Calculated properties

Measurements on Al3Pt2 (P-3m1) find a = 4.207, c = 5.173 Å (Ni2Al3 type, powder XRD with LaB6 standard). Measurements on Al3Pt2 (phase not stated) find a density of 9.862 g/cm³ (phase stable below 1794 K, X-ray). DFT (r2SCAN) predicts that Al3Pt2 (P-3m1, no. 164) has a lattice constant a of 4.207 Å, a lattice constant c of 5.194 Å, a density of 9.828 g/cm³, a mean distance to the nearest neighbour of 2.513 Å and a shortest distance between two atoms of 2.496 Å.
HSEsol predicts that an Ir_{Ru} center in AlRu2Si (P4/mmm, no. 123) (on 1 of 16 sublattice sites) has a density of states within about 0.4 eV of the Fermi level of 0.189 states/eV per atom.
PBEsol+SOC gives CuTa2O6 (copper(II) tantalate) (Immm, no. 71) (remark: doubtful: the moment doesn't fit the electron count, so bands are partly filled on this k-mesh) a largest spin moment on one atom of 0.560 μB and a largest orbital moment on one atom, in size of 0.107 μB.
MACE-MPA-0 (machine-learned potential) gives VNb2Ta3N3 (Cm, no. 8) a shear modulus (Hill average) of 102.0 GPa, a Young's modulus (Hill average) of 272.1 GPa, a highest zone-centre vibration of the computed cell of 565.1 cm⁻¹, an energy of mixing from TaNbN and TaVN in the Cm structure of 6.928 meV/atom, a Poisson's ratio (Hill average) of 0.335 and a longitudinal speed of sound in a polycrystal of 5.977 km/s.
DFT (PBEsol) gives GaZnSr (Imm2, no. 44) a density of states within about 0.4 eV of the Fermi level of 0.454 states/eV per atom.
vdW-DF2 gives a Hf_{Nb} center in PtNbSi (Pnma, no. 62) (on 1 of 8 sublattice sites) a density of states within about 0.4 eV of the Fermi level of 0.601 states/eV per atom.
DFT (PBEsol) predicts that a V_{As}⁰ center (site 4 of 5) in ordered Ga0.125Al0.875P0.375As0.625 (Pm, no. 6) (periodic cell with 32 atoms) (remark: doubtful) has a net spin moment of the cell of 0.991 μB.
r²SCAN+D3(BJ) gives the (10-10) face of ZrSc2O (P63/mmc, no. 194) (5.4 Å thick film) a surface energy of 1.82 J/m2.
DFT (LDA) predicts that the (110) face of Ir2ZrCa (P4/mmm, no. 123) (11.4 Å thick film) has a work function of 3.95 eV.
rVV10 gives an As_{Se} center (site 2 of 3) in ordered InSe0.5S0.5 (P3m1, no. 156) (on 1 of 9 sublattice sites) a theoretical gap between filled and empty levels of 0.000 eV.
vdW-DF-C09 predicts that Cs substituting for Rb in RbICl (P-1) (1 in 10) (remark: doubtful: it includes the strain energy of another functional's geometry) has a substitution energy of -0.16 eV.
DFT (r2SCAN) predicts that Tl2PdCuF6 (I4/mmm) has a density of states within about 0.4 eV of the Fermi level of 0.302 states/eV per atom.
HSE12s gives the (100) surface of TiNi2Al5 (I4/mmm) (3.9 Å film) a density of states within about 0.2 eV of the Fermi level of 0.616 states/eV per atom.
DFT (r2SCAN) gives the (100) face of Pd2SrSb2 (P4/nmm, no. 129) (6.9 Å thick film) a density of states within about 0.2 eV of the Fermi level of 0.659 states/eV per atom.
hybrid DFT (HSE06) gives Ga substituting for Co (next to 8 Fe and 4 Pt) in Fe6Co3Pt4Ni3 (Cmmm) (1 in 6) (remark: doubtful: the cells may be in different spin or electronic states, so their differences needn't come from the stated change) a density of states within about 0.4 eV of the Fermi level of 0.274 states/eV per atom, a spin polarisation near the Fermi level of -36.87 % and a net spin moment of the cell of 56.55 μB.
DFT (r2SCAN) gives AgInTe2 (silver indium telluride) (Pna21, no. 33) a lattice constant a of 7.896 Å, a lattice constant b of 9.180 Å and a lattice constant c of 7.532 Å.